Q: What does PBEsol give for orthorhombic VRu2 [Immm] (+1.6% (100) biaxial strain, out-of-plane dimension fixed)?
A: The density of states within about 0.2 eV of the Fermi level is 1.421 states/eV per atom, the mean Fermi velocity is 3.185 10⁵ m/s, the energy relative to the unstrained cell is 13.60 meV/atom and the mean in-plane stress, positive in tension is 9.891 GPa.

Task: estimate the MACE-MPA-0 (machine-learned potential) result for trigonal LaIn2NC2 [P-3m1].
Answer: elastic constant C44 47.84 GPa, Poisson's ratio (Hill average) 0.328, longitudinal speed of sound in a polycrystal 4.560 km/s, transverse speed of sound in a polycrystal 2.307 km/s and elastic Debye temperature 308.7 K

Q: What does HSE06 give for hexagonal Ti3ZnGa3Ge2 [P-62m]?
A: The theoretical band gap is 0.0 eV.

Q: What does TM give for trigonal NbMoN [P31m]?
A: The density of states within about 0.2 eV of the Fermi level is 0.627 states/eV per atom.

Task: estimate the rVV10 result for SnNI [P4/nmm] (remark: without LO-TO splitting).
Answer: top optical phonon 559 cm⁻¹

Q: What does PBEsol give for orthorhombic ordered Ta0.5Nb0.5BiO5 [Amm2]?
A: The theoretical smallest direct gap is 1.524 eV.

Task: estimate the PET-OMat-S (machine-learned potential) result for Al2Ir [C2/m].
Answer: bulk modulus 113 GPa

Task: estimate the PBEsol result for rhombohedral GaAl2B2As5 [R3m].
Answer: lowest optical phonon at the zone centre (negative if imaginary) 48.00 cm⁻¹

Task: estimate the GFN1-xTB (tight binding) result for orthorhombic ordered Ga0.8Al0.2P0.8Sb0.2 [Imm2].
Answer: lowest optical phonon at the zone centre (negative if imaginary) 38.78 cm⁻¹

Task: estimate the PBEsol result for rhombohedral BeZn4SSe4 [R3m].
Answer: bulk modulus 70 GPa

Task: estimate the HSE06+D3(BJ) result for monoclinic SnSeS [P2/m].
Answer: theoretical smallest direct gap 1.740 eV

Q: What does r2SCAN give for hexagonal copper(III) fluoride [P6322] (under biaxial strain of -3% in the (10-10) plane)?
A: The volume is 10 Å³ per atom.

Task: estimate the r2SCAN result for Cs2HgBr [Cmcm] (remark: without LO-TO splitting).
Answer: top optical phonon 80 cm⁻¹

Q: What does LDA (VWN) give for tetragonal BaAu2Ga2 [I4/mmm]?
A: The density of states within about 0.2 eV of the Fermi level is 0.573 states/eV per atom.

Task: estimate the PET-OMat-S (machine-learned potential) result for ilmenite-type LiNbO3 [R-3] (+0.5% biaxial strain in the (0001) plane).
Answer: volume 12 Å³ per atom
Experiment gives unstrained LiNbO3 (R-3) a volume of 11.26 Å³/atom (diffraction).

Task: estimate the PBEsol result for orthorhombic YPd [Cmcm].
Answer: volume 22 Å³ per atom